When cubic Al4PtNi3 (Im-3m, #229) is calculated with DFT (PBEsol), the heat of formation is -0.73 eV/atom.
We ran DFT (PBEsol) on rocksalt ScN and found that its average volume per atom is 11.1 Å³ per atom. As measured, it has a volume of 10.94 Å³/atom (diffraction).
When half-Heusler ZnLiAs (F-43m, #216) (biaxial ε_∥ = -3%, (001) plane) is calculated with TPSS, the computed band gap is 0.82 eV. Experimentally, unstrained ZnLiAs (F-43m) has a band gap of 1.51 eV (300 K, optical absorption edge).
We ran DFT (PBEsol) on Si3C5 (P-43m) and found that its longitudinal sound velocity v_l (polycrystalline) is 12.85 km/s, its polycrystalline transverse sound velocity is 8.172 km/s and its θ_D from the mean sound velocity is 1280 K.
We ran PET-OMAD-S (machine-learned potential) on delafossite CuGaO2 (R-3m) (at 15 GPa) and found that its average volume per atom is 10.1 Å³ per atom. When CuGaO2 (R-3m) at ambient pressure is measured, the volume is 11.32 Å³/atom (diffraction).
When blue gold (In2Au) (biaxial ε_∥ = +0.8%, (001) plane) is calculated with DFT (PBEsol), the ρ_ph(300 K) in the ab plane is 7.799 micro-ohm cm, the phonon-limited electrical resistivity ρ_c at 300 K is 8.154 micro-ohm cm, the λ_ep is 0.400 and the electron mean free path at 300 K is 15.06 nm. As measured, unstrained In2Au (Fm-3m) has a resistivity of 6.3 μΩ cm (273 K) and a resistivity of 8 μΩ cm (295 K, quoted from Jan et al.).
When rock-salt YAs (Fm-3m) is calculated with WC, the mean density of states in a window of roughly ±0.2 eV centred on E_F is 0.116 states/eV per atom, the intraband plasma frequency ω_p (isotropic average) is 2.515 eV and the orientationally averaged ρλ figure of merit is 56.60 10⁻¹⁶ Ω m².
When rhombohedral B2AsSb (R3m, #160) (+1.5% strain applied along the [0001] axis) is calculated with RPBE, the electron band mass is 0.31 m_e.